Simulation summary

Formula; Space group; System; lab value; Method; Volume per atom [Å³/atom]
barium aluminum telluride (Ba2AlTe4); No. 11; -; -; DFT (PBEsol); 35.3
ordered Mg0.5Zn0.5Hf0.5Ti0.5N2; No. 10; ε_biax = -1.2% in the (001) plane; -; MACE-MPA-0+D3(BJ) (machine-learned potential); 10.1
Pt3Ru3GeSi2; No. 189; -; -; r2SCAN+SOC; 14.3
CsKH2I4; I422; at 0.5 GPa; -; hybrid DFT (HSE06); 38.4
Hf2Mn3Ga; R-3m; -0.5% biaxial strain in the (0001) plane; -; DFT-LDA; 13.6
SrCO3; R3m; -; SrCO3 (Pnma): volume 12.76 Å³/atom (diffraction); revTPSS; 13.0
ordered In0.5Al0.5Pb; No. 123; -; -; r2SCAN-L; 27.6
Mg4OTe3; No. 160; -; -; MACE-MPA-0 (machine-learned potential); 28.9